DFT results

| compound | space group | system | lab value | theory | remark | volume [A^3/atom] |
|---|---|---|---|---|---|---|
| orthorhombic LaIrGa<sub>2</sub> | Cmcm | - | - | rev-vdW-DF2 | - | 21.1 |
| triclinic C<sub>24</sub>H<sub>56</sub>BiI<sub>9</sub>N<sub>4</sub> | P-1 | uniaxial strain ∥ [010]: +1.5% | unstrained C24H56BiI9N4 (P-1): volume 12.49 Å³/atom (290 K, diffraction) | DFT (r2SCAN) | - | 12.9 |
| tetragonal LuFe<sub>2</sub>CoC | P4/mmm | - | - | SevenNet-l3i5 (machine-learned potential) | - | 11.8 |
| monoclinic Zr<sub>5</sub>NbC<sub>5</sub> | C2/m | - | - | hybrid DFT (HSE06) | - | 13.6 |
| CS2 | P42/mnm | - | - | CHGNet 0.3.0+D3(BJ) (machine-learned potential) | doubtful: it relaxed to a cell whose proportions differ from the given one's by over 8% | 30.2 |
| orthorhombic WAs | Cmcm | - | - | hybrid DFT (HSE06) | - | 15.6 |
| PtPd | Pmmn | - | - | EAM (force field) | - | 14.7 |
| monoclinic Ge<sub>2</sub>BiSbTe<sub>6</sub> | Cm | - | - | DFT (PBEsol) | - | 29.3 |
| LiTlTiF6 | P312 | -1.5% biaxial strain in the (0001) plane | - | hybrid DFT (HSE06) | - | 16.1 |
| tetragonal SbGaO<sub>2</sub>Se | P4mm | - | - | MS2 | - | 16.4 |
| NiAs-type AlAs | P6<sub>3</sub>/mmc | - | AlAs (F-43m): volume 22.67 Å³/atom (diffraction) | DFT (PBEsol) | - | 18.1 |
| Sc4SeS2 | R-3m | - | - | DFT (PBEsol) | - | 19.1 |
| rhombohedral V<sub>3</sub>Cr<sub>2</sub>C<sub>2</sub>N<sub>3</sub> | R3m | - | - | MACE-MPA-0 (machine-learned potential) | - | 8.6 |
| In3GaSb4 | I-42m | -2% uniaxial strain along [110] | - | MS1 | - | 33.2 |
| rhombohedral LiYPo<sub>2</sub> | R-3m | - | - | DFT (r2SCAN) | - | 31.0 |
| Zr5Al2C3 | R-3m | - | - | HSEsol | - | 16.1 |
| cubic InGaAs<sub>2</sub> | Fd-3m | - | - | DFT (PBEsol) | - | 20.6 |
| tetragonal SrNiGa<sub>6</sub> | P4/mmm | - | - | MACE-MPA-0 (machine-learned potential) | - | 19.2 |
| YSn2 | Cmcm | +1.2% biaxial strain in the (001) plane | - | DFT (PBEsol) | - | 25.7 |
| orthorhombic CdZn<sub>2</sub>STe<sub>2</sub> | C222 | +2% (001) biaxial strain | - | DFT (r2SCAN) | - | 25.3 |
| orthorhombic V<sub>4</sub>W<sub>4</sub>Sn | Imm2 | pressurized to 8 GPa | - | MACE-MPA-0 (machine-learned potential) | - | 15.0 |
| tetragonal MgGeS<sub>2</sub> | P4/mmm | - | - | DFT (r2SCAN) | - | 18.6 |
| orthorhombic Ba<sub>3</sub>CaO<sub>4</sub> | Cmmm | - | - | hybrid DFT (HSE06) | - | 19.3 |
| monoclinic AlGaO<sub>3</sub> | C2/c | +1.6% (001) biaxial strain | - | PET-OMAD-S (machine-learned potential) | - | 10.1 |
| Ba2Zn7Cd | P-4m2 | - | - | SevenNet-0 (machine-learned potential) | - | 23.5 |
| CoPtNiSi3 | Pmm2, orthorhombic | +1% biaxial strain in the (100) plane | - | PET-OMat-S (machine-learned potential) | doubtful: it relaxed to a cell whose proportions differ from the given one's by over 8% | 13.8 |
| monoclinic Cs<sub>2</sub>UO<sub>2</sub>Cl<sub>4</sub> | C2/m | +1.5% (001) biaxial strain | unstrained Cs2UO2Cl4 (C2/m): volume 28.58 Å³/atom (100 K, diffraction) | SevenNet-0+D3(BJ) (machine-learned potential) | - | 30.0 |
| trigonal KAgPtF<sub>6</sub> | P312 | +1% (0001) biaxial strain | - | OFR2 | - | 17.1 |
| monoclinic BaAl<sub>2</sub>SnO<sub>6</sub> | P2<sub>1</sub>/c | pressurized to 2.5 GPa | - | rigid-ion Morse (force field) | - | 12.7 |
| orthorhombic N | C222<sub>1</sub> | - | - | HSE06+D3 | doubtful: two programs disagree under rev-vdW-DF2 | 21.2 |
| monoclinic CoPd<sub>2</sub> | C2/m | ↑↓↑↓ spin stacking of (010) planes | - | DFT (PBEsol) | - | 13.5 |
| tetragonal Cd<sub>4</sub>SnSe<sub>5</sub> | I-4 | - | - | DFT (PBEsol) | - | 29.9 |